Simulation summary

Compound  Symmetry  System  Functional  Remark  ΔE_f [eV per atom]  lab value
ordered NaBiS₁.₅Se₀.₅  Imm2  -  MACE-MPA-0 (machine-learned potential)  -  -0.73  -
ordered W₀.₅Mo₀.₅N  Pmm2  -  GGA-PBEsol  -  -0.42  -
LaSbV₂O₈  I4̄m2  -  PBE+U  -  -2.63  -
ZrPtS₃Se  -  sheet  PET-OMAD-S (machine-learned potential)  -  -0.91  -
ZnCo2Se4  Fd-3m  -  MACE-MPA-0 (machine-learned potential)  -  -0.39  -
RuCo₂Ni  P3m1  -  GGA-PBEsol  -  0.12  -
Cr3Si  Pm-3n  -  r²SCAN  -  -0.15  formation enthalpy -30 kcal/mol, or -0.325 eV/atom (298 K)
CuBiSe₂  P3m1  -  SevenNet-l3i5 (machine-learned potential)  -  -0.14  CuBiSe2 (phase not stated): formation enthalpy -105.9 kJ/mol, or -0.2744 eV/atom (298 K, EMF)
La₄Pb₃  I4̄3d  -  PET-OMat-S (machine-learned potential)  -  -0.64  formation enthalpy -489.1 kJ/mol (300 K, direct isoperibol calorimetry)
HfMoCN  P3m1  -  LAK  doubtful: it includes the strain energy of another functional's geometry  -0.68  -
AgPd₆AuSn₄  P3̄m1  -  LDA  doubtful: it includes the strain energy of another functional's geometry  -0.39  -
ordered BaZr₀.₅Ti₀.₅O₃  Fm3̄m  -  LDA  -  -3.62  -
ordered Ti₀.₅Zr₀.₅O₂  P4̄m2  -  optB86b-vdW  -  -3.38  ZrTiO4 (Pbcn): formation enthalpy -2024.1 kJ/mol, or -3.4964 eV/atom (298 K)
NiPt  P3̄m1  -  SevenNet-l3i5 (machine-learned potential)  -  0.10  NiPt (P4/mmm): formation enthalpy -19 kJ/mol (298 K, calorimetry)
ordered Ba₀.₅Sr₀.₅ZrO₃  P4/mmm  -  LDA  -  -3.76  -
ScFeNiSi3  I4/mmm  -  GGA-PBE  -  -0.55  -
TaV2ReS8  P2/m  -  optB88-vdW  -  -0.99  -
half-Heusler ScPtSb  -  -  GGA-PBE  -  -1.16  -
ordered CaMg₀.₅Cd₀.₅NI  Cmm2  -  GGA-PBEsol  -  -0.76  -
IrAgCuIn  Pmmm  -  SevenNet-0 (machine-learned potential)  -  0.08  -
NbO₂F  Amm2  -  SevenNet-0 (machine-learned potential)  -  -2.66  -
CoAuPb4  I422  -  MACE-MPA-0 (machine-learned potential)  -  0.15  -
YGa₂AlN₄  P3m1  -  GGA-PBE  doubtful: it includes the strain energy of another functional's geometry  -0.83  -
Sc₂InN₃  C2/m  -  PET-OMat-S (machine-learned potential)  -  -1.20  -